Computed values

Bi5SbS4Te5 (P3m1, no. 156) was studied in MS1, where its calculated energy gap between occupied and unoccupied states equals 0.188 eV.

Within r²SCAN+D3(BJ)-ATM, Cu2HfSe3 (P21/m) (remark: doubtful) is found to have an orientationally averaged effective hole mass (harmonic average) of 0.785 m_0.

A neutral La vacancy in hexagonal LaBr3 (P63/m) (24-atom cell) was studied in HSE12s, where its calculated largest eigenvalue gap in the neighborhood of the Fermi level equals 3.986 eV, its calculated energy gap between occupied and unoccupied states equals 0.084 eV, its total spin magnetic moment of the cell equals 3 Bohr magnetons and its highest spin magnetic moment among all atomic sites equals 0.404 Bohr magnetons. In experiments on undoped LaBr3 (P63/m), the optical gap is 5.4 eV (10 K, synchrotron luminescence excitation spectra).

Pd3AuIn (Cmcm) was studied in PBEsol, where its minimum optical phonon frequency ω_min at the Γ point (imaginary modes negative) equals 58.59 cm⁻¹.

Within r2SCAN, the (11-20) surface of PdNiF6 (R-3) (7.4 Å film) is found to have a calculated band-gap energy of 1.04 eV.

Within HSE06, Mn_Ni in niobium nickel sulfide Nb3NiS6 (P6322, no. 182) (substitution level 1/4) is found to have a total spin magnetic moment of the cell of 10.43 Bohr magnetons and a highest spin magnetic moment among all atomic sites of 4.421 Bohr magnetons.

Within PET-OMat-S (machine-learned potential), Va_Se (q = 0) (site 1 of 4) in Pt4S3Se4Te (Cm, no. 8) (vs. pure elements, 24 atoms/cell) (remark: doubtful: it includes the strain energy of another functional's geometry) is found to have a defect formation energy of 1.14 eV.

Within PBEsol, the magnesium yttrium copper silicide Mg3Y3CuSi2 (P-62m, no. 189) is found to have a bulk modulus B0 of 75 GPa.

The (110) face of intermetallic Hf3MoRu2 (P4/mmm, no. 123) (6.8 Å thick film) was studied in r2SCAN, where its WF equals 4.46 eV.

Within WC, N_i (q = 0) in intermetallic Zr3Rh2AuAl3 (P-62m, no. 189) (vs. pure elements, 27 atoms/cell) (remark: doubtful: it includes the strain energy of another functional's geometry) is found to have a defect formation energy of -1.52 eV.

Within PBEsol, the (100) face of intermetallic TaGa2Al (I4/mmm, no. 139) (15.2 Å thick film) is found to have an average DOS within approximately ±0.2 eV of the Fermi level of 0.352 states/eV per atom.

Within PBEsol, Mo_Ti (8-fold site) in intermetallic Ti3Co5 (Cmmm, no. 65) (substitution level 1/12) is found to have a substitution energy E_sub of 1.30 eV.